Calculated properties

Task: estimate the r2SCAN result for H₅Ti₄ (space group R-3m, No. 166).
Answer: average volume per atom 8.9 Å^3/atom

Q: What does r2SCAN linear response, Monte Carlo give for H₂OSrV (space group I4/mcm, No. 140)?
A: The AFM transition temperature T_N from linear-response Jij is 598 K.

Q: What does HSE06 give for BaBeF₄ (space group I4₁/a, No. 88)?
A: The calculated minimum vertical gap between the valence and conduction bands is 9.92 eV.

Q: What does GW (G0W0 from HSE06) give for CuLuSe₂ (space group P2₁/c, No. 14) (start: HSE06)?
A: The calculated VBM–CBM gap is 2.04 eV.

Task: estimate the HSE06 result for Cs₃H₄Rh (space group I4/mmm, No. 139).
Answer: calculated minimum vertical gap between the valence and conduction bands 1.96 eV

Task: estimate the PBE result for BaNiO3 (space group Pnma) (no spin).
Answer: average volume per atom 13.8 Å^3/atom
In the lab, BaNiO3 (P63mc) shows a volume of 13.20 Å³/atom (diffraction).

Q: What does PBE give for PtSrTl₂ (space group Cmcm, No. 63)?
A: The enthalpy of formation is -0.45 eV/atom.

Q: What does r2SCAN give for Cu₃FeO₈Pd (space group R-3m, No. 166)?
A: The maximum magnetic moment on an individual atom is 3.61 Bohr magnetons, the magnetisation μ0M is 0.00 T, the magnitude of the spin polarisation P at the Fermi energy is 0.0 % and the E(lowest non-FM order) − E(FM) is -18.3 meV per magnetic atom.

Task: estimate the PBE result for B₈CaY (space group Cmmm, No. 65).
Answer: enthalpy of formation -0.50 eV/atom

Q: What does r2SCAN give for BOsW (space group C2/m, No. 12)?
A: The average volume per atom is 11.8 Å^3/atom.

Q: What does r2SCAN give for AuLuSi (space group P-6m2, No. 187)?
A: The shear modulus is 43 GPa and the modulus of elasticity in tension is 111 GPa.

Task: estimate the r2SCAN result for Mo₂O₆Re (space group P4₂/mnm, No. 136).
Answer: net magnetic moment μ 0.00 μB/atom

Q: What does r2SCAN+U+V give for ClFeO (space group Cm, No. 8) (element: Fe)?
A: The average linear-response Hubbard U (r2SCAN) is 4.80 eV and the average metal–ligand intersite Hubbard V from linear response (r2SCAN) is 0.65 eV.

Task: estimate the LAK result for NaP (space group P2₁2₁2₁, No. 19).
Answer: enthalpy of formation -0.52 eV/atom

Task: estimate the PBE result for Zr2Fe3Si (space group R-3m).
Answer: average volume per atom 14.4 Å^3/atom

Task: estimate the r2SCAN+D4 result for Si3H(NH2)NCl7 (space group P1).
Answer: average volume per atom 22.0 Å^3/atom

Q: What does r2SCAN+rVV10 give for InRbTe₃ (space group P2₁/c, No. 14)?
A: The ρ_calc is 4.78 g/cm3, the E_hull (compound itself excluded from the hull) is 63 meV per atom and the E_coh per atom is 2.85 eV/atom.

Q: What does r2SCAN give for LaCuAl3 (space group I4mm)?
A: The ρ_calc is 4.80 g/cm3, the E_hull (compound itself excluded from the hull) is -31 meV per atom, the E_coh per atom is 4.23 eV/atom and the total density of states (TDOS) at EF is 0.27 per eV per atom.

Q: What does r2SCAN give for half-Heusler HfCoSb (space group F-43m)?
A: The ρ_calc is 10.89 g/cm3, the E_hull (compound itself excluded from the hull) is -258 meV per atom and the E_coh per atom is 5.24 eV/atom.

Task: estimate the r2SCAN+rVV10 result for Ba₂Cl₉Sr₃ (space group C2, No. 5).
Answer: calculated minimum vertical gap between the valence and conduction bands 1.23 eV

Task: estimate the PBE result for GdAlF6 (space group Fm-3m).
Answer: ρ_calc 3.70 g/cm3, E_hull (compound itself excluded from the hull) -4 meV per atom and E_coh per atom 5.55 eV/atom

Task: estimate the r2SCAN result for Sr2CaBN3 (space group P4/mmm).
Answer: calculated VBM–CBM gap 1.23 eV

Task: estimate the r2SCAN result for LiRh2Si2 (space group P4/mbm).
Answer: ρ_calc 6.68 g/cm3, E_hull (compound itself excluded from the hull) 2 meV per atom, E_coh per atom 5.14 eV/atom and total density of states (TDOS) at EF 0.21 per eV per atom

Q: What does r2SCAN give for CuHMn₂O₄ (space group C2/m, No. 12)?
A: The calculated VBM–CBM gap is 1.07 eV.

Q: What does PBE give for CeN₄NaSi₂ (space group I-4, No. 82)?
A: The enthalpy of formation is -1.04 eV/atom.

Q: What does PBE give for AsAuCa (space group P6₃/mmc, No. 194)?
A: The average volume per atom is 22.9 Å^3/atom.

Task: estimate the r2SCAN+rVV10 result for F₆KTa (space group F-43m, No. 216).
Answer: K0 11 GPa

Q: What does PBE give for CCr₂Mn (space group Pnma, No. 62)?
A: The average volume per atom is 9.6 Å^3/atom.

Task: estimate the r2SCAN+rVV10 result for CsO₆Pb₂Rh (space group P-31m, No. 162).
Answer: enthalpy of formation -1.22 eV/atom

Task: estimate the PBE result for B₃HO₅ (space group P2₁, No. 4).
Answer: enthalpy of formation -2.07 eV/atom

Q: What does r2SCAN+U give for Mn2WF7 (space group C2/m)?
A: The ρ_calc is 4.53 g/cm3 and the E_hull (compound itself excluded from the hull) is 63 meV per atom.

Q: What does r2SCAN+U give for F₄O₃V₂ (space group Ima2, No. 46)?
A: The calculated minimum vertical gap between the valence and conduction bands is 2.54 eV.